DFT results

[HSE06] Hf4Fe4Au2Rh2AlIn3 [Fmm2, No. 42]: density of states N(E) averaged over approximately EF ± 0.4 eV = 0.217 states/eV per atom, spin polarization around the Fermi energy = 42.66 %, largest local spin magnetic moment μ_spin = 2.924 μ_B
[r2SCAN] Ag3Au3Sn2 [R3m, No. 160]: V/N = 19 Å³ per atom
[LDA] Mn3N [P-6m2]: density of states N(E) averaged over approximately EF ± 0.2 eV = 0.660 states/eV per atom, average Fermi velocity = 3.431 10⁵ m/s
[PBEsol] Al2TaNbO8 [Pnc2, No. 30], under 12 GPa: V/N = 10 Å³ per atom
[PBEsol] HfTaV2C4 [C2/m, No. 12], +4.5% [100] uniaxial strain, lateral dimensions fixed: calculated electronic band gap = 0.0 eV
[HSE12s] Ni7CuN2 [P4/mmm, No. 123]: calculated electronic band gap = 0.0 eV
[PBEsol] CdPb4S5 [I4/mmm, No. 139], [100] axis strained uniaxially by -2%: calculated Eg (direct) = 0.513 eV
[r2SCAN] 10H-ZnS, +0.75% shear, axes [11-20] and [1-100]: nearest-neighbor distance averaged over all atoms = 2.331 Å, shortest S–neighbor distance in the first coordination shell = 2.331 Å, longest S–neighbour distance in the first coordination sphere = 2.338 Å
[PET-OMat-S (machine-learned potential)] Ti2Si2MoC5 [P3m1]: V/N = 12 Å³ per atom
[rev-vdW-DF2] SnGeIn2O5 [P3m1, No. 156]: enthalpy of formation = -1.2 eV atom⁻¹
[TASK] Mg4MnCd3S4Te4 [Cm], +4.5% uniaxial strain along [010], other dimensions held: magnetic moment = 0.3 μ_B/atom
[PBEsol] TiMn2Ga5 [I4/mmm, No. 139]: magnetic moment = 0.6 μ_B/atom
[rigid-ion Morse (force field)] Li2SnO3 [Cmc21] (remark: without LO-TO splitting): top zone-centre optical mode = 770 cm-1
[TPSS] CaGe4O9 [C2, No. 5], +1% biaxial strain parallel to (010): calculated Eg (direct) = 3.405 eV
[PBEsol] FeCoMn [Pnma]: mass per unit volume = 9.446 g/cm³, nearest-neighbor distance averaged over all atoms = 2.385 Å, unit-cell parameter a = 4.233 Å, unit-cell parameter b = 3.856 Å, cell length c = 7.311 Å, avg. NN distance at the Mn site (12 neighbors) = 2.416 Å
[vdW-DF2] InSbTe3 [Cmc21] (remark: doubtful: it includes the strain energy of another functional's geometry): enthalpy of formation = -0.1 eV atom⁻¹
[SevenNet-l3i5 (machine-learned potential)] Pb2Ti3O8 [C2/m, No. 12] (remark: without LO-TO splitting): top zone-centre optical mode = 639 cm-1
[LDA] SnSi5 [P3m1] (remark: doubtful: it includes the strain energy of another functional's geometry): enthalpy of formation = 0.1 eV atom⁻¹
[PBEsol] Cu3Ag2In [C2]: V/N = 15 Å³ per atom
[PET-MAD-S 1.6 (machine-learned potential)] CaTiF6 [Fm-3m, No. 225]: V/N = 17 Å³ per atom [experiment: CaTiF6 (R-3m): volume = 16.99 Å³/atom (diffraction)]
[PET-OMat-S (machine-learned potential)] Mg4ZrNbFe2Rh8 [I4/mmm]: enthalpy of formation = -0.5 eV atom⁻¹
[r2SCAN] Mg3HfTi2Cu6 [Cmmm, No. 65]: enthalpy of formation = -0.1 eV atom⁻¹
[PET-OMat-S (machine-learned potential)] MgIrNiGa [F-43m]: enthalpy of formation = -0.4 eV atom⁻¹
[MACE-MPA-0 (machine-learned potential)] Pd5Cu3 [P4/mmm, No. 123]: incompressibility = 140 GPa
[PBEsol] CdTiWO6 [P-31c, No. 163] (remark: doubtful): electron effective mass m* = 1.49 m_e
[MACE-MPA-0+D3(BJ) (machine-learned potential)] Rb2SCl4 [I4/mmm]: Voigt–Reuss–Hill shear modulus = 8.68 GPa, modulus of elasticity (Hill average) = 21.79 GPa, C11 = 34.18 GPa, C12 = 7.33 GPa, C13 = 8.17 GPa, C33 = 20.72 GPa
[mBEEF] Ag3BiO4 [Amm2]: density of states N(E) averaged over approximately EF ± 0.4 eV = 0.494 states/eV per atom
[PBEsol] Cd7BeS6Se2 [P3m1, No. 156], -2% biaxial strain parallel to (11-20): calculated electronic band gap = 0.7 eV
[HSEsol] In2Al4Sb3As3 [P3m1, No. 156]: calculated electronic band gap = 0.3 eV
[PET-MAD-S 1.6 (machine-learned potential)] Ca6Si2NF [Fm-3m, No. 225]: enthalpy of formation = -1.2 eV atom⁻¹
[LDA] Y6WS12 [R-3, No. 148], -2.4% biaxial strain parallel to (0001): electron effective mass m* = 0.62 m_e
[LDA] CH4P2S [P2_12_12, No. 18], under 0.5 GPa: V/N = 12 Å³ per atom